Calculated properties

* W2Hf2S5Se3 (P3m1, #156): PW91 density of states within about 0.4 eV of the Fermi energy 0.218 states/eV per atom
* ZrTi2TaVN5 (Imm2, #44), uniaxial strain ∥ [001]: -1.5%: PBE a 3.094 Å, length of lattice vector b 4.363 Å, c 15.11 Å, mass density 7.958 g/cm³, mean NN distance 2.136 Å, d_min(Ta–first shell) 2.149 Å
* EuCo2As2 (I4/mmm): PBE volume per atom 16.9 Å3/atom
* SrCdO2 (P4/mmm): LDA density of states within about 0.2 eV of the Fermi energy 0.114 states/eV per atom
* NiAg (Pm-3m): SevenNet-0 (machine-learned potential) (remark: without LO-TO splitting) highest phonon wavenumber at q = 0 (without LO–TO splitting) 198 cm-1
* HfO2 (P42/nmc), +2% uniaxial strain along [001]: PBE strain-induced change in total energy 2.997 meV atom⁻¹, longitudinal stress in uniaxial tension (+) or compression (−) 4.852 GPa
* Sr2ZrRuO6 (I4/m), -1.5% biaxial strain in the (001) plane: r2SCAN calculated band gap 0.00 eV
* MoSSe (P-6m2), -0.8% uniaxial strain along [1-100]: CHGNet 0.3.0+D3(BJ) (machine-learned potential) (remark: without LO-TO splitting) highest phonon wavenumber at q = 0 (without LO–TO splitting) 413 cm-1 [observed: MoSSe (Janus 2H-type monolayer, P3m1): highest zone-centre phonon = 441 cm⁻¹ (monolayer, 298 K, Raman)]
* Mn2Fe2PdNi3 (P4mm, #99), uniaxial strain ∥ [001]: -1.5%: PBEsol magnetization M 1.87 μB/atom
* Mn3Ag2GaO8 (P2/c): PBE+U a 6.103 Å, length of lattice vector b 6.338 Å, c 10.52 Å, angle β between the conventional lattice vectors a and c 124.6 degrees
* TaMoSe4 (P-6m2, #187), (0001) in-plane biaxial strain of +1%: PBE+D3(BJ) (remark: without LO-TO splitting) highest phonon wavenumber at q = 0 (without LO–TO splitting) 330 cm-1
* Li2MnCl4 (Fmmm, #69), (001) in-plane biaxial strain of +3%: MACE-MPA-0 (machine-learned potential) volume per atom 20.9 Å3/atom
* C14 HfFe2 (P63/mmc, #194): RPBE density of states within about 0.4 eV of the Fermi energy 0.736 states/eV per atom, spin polarization around the Fermi energy -6.02 %, maximum local spin moment 1.951 Bohr magnetons
* chalcopyrite CuAlSe2 (I-42d): PBEsol volume per atom 21.3 Å3/atom [observed: volume = 21.54 Å³/atom (diffraction)]
* hcp Ir, (0001) biaxial strain, ε∥ = +2%, ε⊥ = 0: MEAM (force field) (remark: without LO-TO splitting) highest phonon wavenumber at q = 0 (without LO–TO splitting) 262 cm-1
* DyNi10Si2 (P4/nmm, #129): PBE volume per atom 11.9 Å3/atom [observed: volume = 12.00 Å³/atom (diffraction)]
* Ga5AlP6 (Pm): LDA volume per atom 19.8 Å3/atom
* AgZn (R-3m, #166): MACE-MPA-0 (machine-learned potential) (remark: doubtful) total-energy difference E − E_P4/mmm 8.50 meV atom⁻¹
* Mg3ZnO4 (Cmmm, #65), -2.4% [010] uniaxial strain, lateral dimensions fixed: rigid-ion Morse (force field) strain-induced change in total energy 5.704 meV atom⁻¹, longitudinal stress in uniaxial tension (+) or compression (−) -8.566 GPa
* AuAlO2 (R-3m, #166): PBEsol ΔEf -1.98 eV per atom
* CsCl-type PdLi (Pm-3m), +2% biaxial strain in the (001) plane: PET-OMAD-S (machine-learned potential) strain-induced change in total energy 2.868 meV atom⁻¹, direction-averaged in-plane stress σip (positive for tension) 1.819 GPa
* In2GaSb3 (P3m1, #156): r2SCAN density of states within about 0.2 eV of the Fermi energy 0.024 states/eV per atom, polycrystalline shear modulus in the Voigt-Reuss-Hill approximation 25.03 GPa, aggregate Young's modulus Y (VRH) 63.55 GPa, elastic constant C11 82.57 GPa, elastic constant C12 28.81 GPa, elastic constant C13 24.76 GPa
* Ge5SnN8 (Pm, #6): PBE calculated minimum vertical band gap 1.065 eV
* RuIr3O8 (R-3): PBE a 6.956 Å, c 8.515 Å, mass density 11.25 g/cm³, mean NN distance 2.006 Å, d_min(O–first shell) 2.000 Å, longest O–X distance (X = first-shell neighbor) 2.022 Å
* HAsTe3 (R-3, #148), at a pressure of 0.5 GPa: PBE+D3(BJ) relative change in volume ΔV/V0 -0.863 %
* TaV2ReS8 (P2/m, #10): optB88-vdW ΔEf -0.99 eV per atom
* CdHg4SeTe4 (R-3m, #166): r2SCAN (remark: doubtful) density of states within about 0.2 eV of the Fermi energy 0.474 states/eV per atom
* NaSbO2 (P4mm), -1% biaxial strain in the (110) plane: HSE06@PBE calculated band gap 1.55 eV
* rutile GeO2 (P42/mnm), started as Pnnm: PBEsol calculated band gap 0.94 eV [observed: band gap = 4.68 eV (rutile)]
* Ga2AlInAsBi3 (Cm, #8), +2% [010] uniaxial strain, lateral dimensions fixed: PBEsol calculated band gap 0.00 eV
* CdZn2In2O6 (R3m): HSE06 calculated minimum vertical band gap 1.890 eV
* MgNb2O6 (Cmmm, #65): MACE-MPA-0 (machine-learned potential) polycrystalline shear modulus in the Voigt-Reuss-Hill approximation 74.78 GPa, aggregate Young's modulus Y (VRH) 193.1 GPa, total energy with respect to the P42/mnm-ordered phase 31.03 meV atom⁻¹, ν (Hill average) 0.291, longitudinal acoustic velocity (polycrystalline average) 7.353 km s⁻¹, shear sound speed (polycrystalline) 3.991 km s⁻¹